With DFT-LDA, we obtain for rhombohedral NaZrS2 (R3m) an average volume per atom of 19 Å³/atom.
Calculations on MgCd3Se4 (Amm2) (+3% uniaxial strain along [100]) with r2SCAN meta-GGA yield an average volume per atom of 28 Å³/atom.
Calculations on HfZr3Si4 (Pm) with DFT-LDA yield an average volume per atom of 17 Å³/atom.
With PBE+D3(BJ), we obtain for trigonal NbMo3S7Se (P3m1) (+0.5% (0001) biaxial strain) an average volume per atom of 18 Å³/atom.
Calculations on monoclinic ordered CoNiGe0.5Si1.5 (Pm) with GGA-PBEsol yield an electronic DOS in a window of about ±0.2 eV centered on the Fermi energy of 0.380 states/eV per atom.
With GGA-PBEsol, we obtain for MgO (P42/mnm) (+2% uniaxial strain along [001], other dimensions held) a conduction-band effective mass of 0.35 m0.
Calculations on tetragonal sodium metatantalate (P4/mbm) with BLYP yield an average volume per atom of 13 Å³/atom. Experiment gives NaTaO3 (Pnma) a volume of 11.74 Å³/atom (diffraction).
With SevenNet-l3i5 (machine-learned potential), we obtain for TiNb2CN2 (P3m1) (-2.4% uniaxial strain along [11-20]) an average volume per atom of 11 Å³/atom.